formula	space group	case	measured	method	remark	result
MgV2O6	C2/m, #12	neutral Mg_i, cell size N_atoms = 27	-	GW (G0W0@r2SCAN)	-	calculated widest gap near the Fermi level 3.008 eV; calculated gap between filled and empty levels 1.264 eV
CdHg5SeTe5	P1	neutral Te vacancy (site 5 of 5), 24-atom cell	-	HSE06	-	calculated widest gap near the Fermi level 0.745 eV; calculated gap between filled and empty levels 0.745 eV
Cd3S2Se	Fdd2	Cl substituting for Se, 1 in 4	-	HSE06	-	calculated widest gap near the Fermi level 1.565 eV; calculated gap between filled and empty levels 0.000 eV
CdCr2SnO6	R3, #146	In_Cd, 1 out of 4	-	HSE06	doubtful: the moment doesn't fit the electron count, so bands are partly filled on this k-mesh	calculated widest gap near the Fermi level 3.163 eV; calculated gap between filled and empty levels 0.000 eV; net spin moment of the cell 24.75 μB; largest spin moment on one atom 3.015 μB
Cu2ZnGeTe4	I-4, #82	-	-	PBE0+SOC	doubtful	calculated widest gap near the Fermi level 1.091 eV
Hf2Sn2S5Se3	Pm	neutral Se vacancy (site 1 of 3), 24-atom cell	-	HSE06+D3(BJ)	-	calculated widest gap near the Fermi level 1.142 eV; calculated gap between filled and empty levels 1.142 eV
2H-BaNiO3	P63/mmc	Mn substituting for Ni, 1 in 12	-	PBEsol	-	calculated widest gap near the Fermi level 0.986 eV; calculated gap between filled and empty levels 0.986 eV
clausthalite (PbSe)	-	-	band gap = 0.28 eV (300 K)	HSE06	-	calculated widest gap near the Fermi level 0.690 eV; calculated gap between filled and empty levels 0.690 eV
CuAlTe2	I-42d	Fe substituting for Cu, 1 in 8	undoped CuAlTe2 (I-42d): band gap = 2.06 eV	evGW@r2SCAN	doubtful	calculated widest gap near the Fermi level 1.239 eV
SrGa4O7	C2/c	Zn substituting for Ga (site 1 of 2), 1 in 8	-	PBE0	-	calculated widest gap near the Fermi level 2.633 eV; calculated gap between filled and empty levels 1.463 eV; net spin moment of the cell 1 μB; largest spin moment on one atom 0.657 μB
Rb2LiInF6	Fm-3m	substitutional K on the Rb site, 1 in 8	-	GW (G0W0@r2SCAN)	-	calculated widest gap near the Fermi level 9.664 eV; calculated gap between filled and empty levels 9.664 eV
Bi2Si3O9	P63/m, #176	Ru_Si, 1 out of 6	-	DD-RSH-CAM	-	calculated widest gap near the Fermi level 5.289 eV; calculated gap between filled and empty levels 5.289 eV